First-principles data

Within r2SCAN meta-GGA, AgAlS2 in P3m1 is found to have a calculated minimum vertical band gap of 2.524 eV. Experiment gives AgAlS2 (chalcopyrite, I-42d) a band gap of 3.13 eV.

PbZrO3 in Amm2 was studied in DFT (PBEsol), where its calculated minimum vertical band gap equals 2.772 eV.

monoclinic Ga3AlO6 in No. 8 (applied [100]–[010] shear of +1.5%) was studied in HSE06@PBE, where its calculated minimum vertical band gap equals 4.196 eV. In experiments on Al0.5Ga1.5O3 (alloy, monoclinic beta, C2/m), the band gap is 5.15 eV (film, XPS energy loss onset).

Within HSEsol, tetragonal CaSc2HfO6 in No. 123 is found to have a calculated minimum vertical band gap of 2.978 eV.

rorisite (CaFCl) in No. 129 was studied in GW (G₀W₀@PBE), where its calculated minimum vertical band gap equals 8.729 eV.

Within r2SCAN meta-GGA, monoclinic SnWO5 in No. 9 (under uniaxial strain of -3% in the [010] direction) is found to have a calculated minimum vertical band gap of 1.874 eV.

tetragonal WCrO6 in No. 99 was studied in HSE06 hybrid DFT (remark: doubtful: the gap is so narrow that the bands may be crossed or inverted), where its calculated minimum vertical band gap equals 0.137 eV.

rhombohedral YAlO3 in No. 167 was studied in GW (G₀W₀@PBE), where its calculated minimum vertical band gap equals 7.197 eV.

monoclinic YAl4N5 in No. 12 was studied in r²SCANh, where its calculated minimum vertical band gap equals 3.418 eV.

A freestanding sheet of GeSe was studied in RPBE (remark: doubtful: it relaxed to a cell whose proportions differ from the given one's by over 8%), where its calculated minimum vertical band gap equals 1.582 eV.

Within r2SCAN meta-GGA, tetragonal BiVO4 in No. 125 (biaxial ε∥ = +2%, (001) plane) is found to have a calculated minimum vertical band gap of 1.691 eV.

Within DFT (PBE), a freestanding sheet of Mg2ZnCl6 is found to have a calculated minimum vertical band gap of 4.783 eV.

trigonal MgZnO2 in No. 156 (biaxial ε∥ = +1%, (0001) plane) was studied in HSE06@PBE, where its calculated minimum vertical band gap equals 3.573 eV. Experimentally, MgZnO2 (alloy, P63mc) has a band gap of 4.5 eV (film).

orthorhombic Hf3ZrO8 in No. 25 (external pressure of 4 GPa) was studied in DFT (PBEsol), where its calculated minimum vertical band gap equals 4.489 eV.

Within DFT (PBE), hexagonal SnSiO4 in No. 187 (lattice parameters set to TiSiO4 values) is found to have a calculated minimum vertical band gap of 3.467 eV.

InS in Pnnm (started as Pnnm) was studied in HSE06@PBE, where its calculated minimum vertical band gap equals 2.442 eV. Experimentally, it has a smallest direct gap of 2.44 eV (single crystal, 300 K, optical measurements).